Simulation summary

When K4CdAs2 (R-3m, rhombohedral) (lattice parameters set to K4ZnAs2 values) is calculated with HSE06@PBE, the calculated bandgap is 1.36 eV.
When Mg4CdHgO6 (P2/m, monoclinic) is calculated with HSE06@PBE, the calculated bandgap is 2.67 eV.
We ran rev-vdW-DF2 on GaBN2 (Pmm2, orthorhombic) (at a pressure of 4.5 GPa) and found that its calculated bandgap is 2.40 eV.
Experimentally, unstrained RuTi (B2, Pm-3m) has a band gap of 0 eV (a metal, no gap). We ran DFT (PBE) on RuTi (Pm-3m, cubic) (lattice parameters set to RuAl values) and found that its calculated bandgap is 0.00 eV.
We ran DFT-LDA on L10 NiCu (-1.6% (001) biaxial strain) and found that its calculated bandgap is 0.00 eV.
In the lab, Cd0.25Zn0.75O (alloy, P63mc) shows a band gap of 2.46 eV (film, near-band-edge luminescence). We ran HSE06@PBE on ordered Cd0.25Zn0.75O (P3m1, trigonal) (-1.5% (0001) biaxial strain) and found that its calculated bandgap is 1.70 eV.
When Ba3HfTi2O9 (Pmm2, orthorhombic) (+1.6% (001) biaxial strain) is calculated with WC, the calculated bandgap is 2.05 eV.
When IrAuGe2 (Pmn21, orthorhombic) is calculated with RPBE, the calculated bandgap is 0.00 eV.